At the HSE06 level, Sc2Ge2Te5 (P-3m1, #164) (-1% biaxial strain in the (11-20) plane) shows a theoretical lowest direct band-gap energy E_dir of 1.019 eV.
According to HSE06@PBE, hexagonal lithium iodate (+1% biaxial strain in the (0001) plane) has a theoretical lowest direct band-gap energy E_dir of 5.177 eV.
According to r2SCAN, rutile-type zirconia (+0.5% biaxial strain in the (001) plane) has a theoretical lowest direct band-gap energy E_dir of 4.194 eV. In the lab, unstrained ZrO2 (monoclinic, P21/c) shows a smallest direct gap of 5.3 eV (electron energy loss spectroscopy).
At the r2SCAN level, SnSiO4 (P-42_1m, #113) shows a theoretical lowest direct band-gap energy E_dir of 2.396 eV.